BaSrTiSnO6 (P4/nmm)
functional: rigid-ion Morse (force field)
Θ_D (elastic): 534.3 K

indium aluminum oxide In3AlO6 (R3), -2.4% (0001) biaxial strain
functional: DFT (PBEsol)
lattice parameter a: 5.205 angstrom
cell parameter along the c axis: 14.39 angstrom
ρ: 6.900 g cm⁻³
mean distance to the closest neighbouring atom: 1.974 angstrom
shortest O nearest-neighbour distance: 1.895 angstrom
longest center-to-vertex distance in the O coordination polyhedron: 2.264 angstrom

Al2PBr (R3m)
functional: PBE+D3(BJ)
remark: without LO-TO splitting
highest optical phonon frequency at Γ: 482 cm⁻¹

Co-Ir-Ag-Cu compound CoIrAgCu (P3m1)
functional: MACE-MPA-0 (machine-learned potential)
mean atomic volume: 14 Å³ per atom

niobium phosphide NbP (P-6m2)
functional: PET-OMAD-S (machine-learned potential)
mean atomic volume: 16 Å³ per atom

TaNbN2 (P-6m2), P-6m2 order with 62% unlike pairs
functional: rev-vdW-DF2
remark: doubtful: it includes the strain energy of another functional's geometry
total energy with respect to the P-6m2 configuration with 25% unlike-atom pairs: 1.611 meV per atom

Ag-Co compound Ag2Co3 (R-3m)
functional: EAM (force field)
lowest zone-centre optic mode frequency (negative when imaginary): 57.25 cm⁻¹

lithium hafnium molybdenum oxide Li2HfMoO6 (C2)
functional: PBE0@PBE
calculated lowest direct bandgap: 5.255 eV

WMo3S8 (Imm2), +3.6% shear strain between [100] and [001]
functional: PET-OMat-S+D3(BJ) (machine-learned potential)
strain energy per atom: 5.752 meV per atom
tangential stress: 2.933 GPa

K4AgAuSbAs (Cm), +1.5% (001) biaxial strain
functional: DFT (PBE)
calculated lowest direct bandgap: 1.252 eV

cotunnite (PbCl2) (Pnma), +3.6% (010) biaxial strain
functional: PET-OMat-S (machine-learned potential)
mean atomic volume: 30 Å³ per atom
lab value: unstrained PbCl2 (Pnma): volume = 25.91 Å³/atom (diffraction)

WSeO6 (P4/mmm)
functional: PET-OMat-S (machine-learned potential)
remark: without LO-TO splitting
highest optical phonon frequency at Γ: 815 cm⁻¹